Calculated properties

crystal  space group  case  functional  result  measured
Nb2VC3  C2/m  (20-1) surface  r2SCAN  surface energy γ 1.43 J m⁻²  -
ScGaO3  C2/m  -  PBEsol  mass density 4.61 g/cm^3; signed distance to the hull of all other phases (positive above) 10 meV per atom  -
spinel ZnSc$_{2}$O$_{4}$  -  -  r2SCAN, of the electrons alone, at long wavelengths  birefringence magnitude 0.000; refractive index 2.037  -
trigonal lithium hydride (Li$_{5}$H$_{4}$)  P$\bar{3}$m1, trigonal  -  r2SCAN+rVV10  mass density 0.78 g/cm^3; signed distance to the hull of all other phases (positive above) 24 meV per atom; cohesive energy (E$_{coh}$) 2.34 eV/atom; DOS at the Fermi level 0.05 per eV per atom  -
trigonal intermetallic Li$_{3}$AuTl$_{2}$  P3m1, trigonal  -  r2SCAN  root-mean-square band velocity at E$_{F}$ 9.88 10⁵ m/s; a-axis plasma energy ħω_p 5.78 eV; ω$_{p}$,b 5.78 eV; c-axis plasma energy ħω_p 6.82 eV  -
trigonal intermetallic Fe$_{2}$Ni$_{7}$  P$\bar{3}$1m, trigonal  -  r2SCAN  max. atomic moment 2.99 μB; μ_0M_s 1.28 T; abs(P(E$_{F}$)) 65 %; ferromagnetic stabilization energy relative to the lowest competing magnetic order 34 meV per magnetic atom  -
monoclinic titanium nitride (Ti$_{6}$N$_{5}$)  C2/m, monoclinic  -  r2SCAN  phonon-limited resistivity at 300 K along the most conductive direction (r2SCAN, with any spin-orbit correction) 36.02 μΩ·cm  -
orthorhombic hafnium platinum carbide (Hf$_{6}$PtC$_{4}$)  Cmcm, orthorhombic  -  r2SCAN+rVV10  formation energy -1.08 eV/atom  -
orthorhombic cesium strontium bromide (CsSrBr$_{3}$)  Pnma, orthorhombic  -  HSE06  theoretical VBM–CBM gap 5.75 eV  -
tetragonal intermetallic PaCu$_{4}$Al$_{2}$  I4/mmm, tetragonal  -  r2SCAN, with independent particles  film extinction coefficient at 248 nm 2.91; film refractive index at 248 nm 1.74  -
Ga7AlP8  F-43m  -  r2SCAN  formation energy -0.55 eV/atom  -
hexagonal intermetallic Ni$_{3}$Sn  P6$_{3}$/mmc, hexagonal  -  r2SCAN  atomic volume 12.5 Å3/atom  volume = 12.89 Å³/atom (diffraction)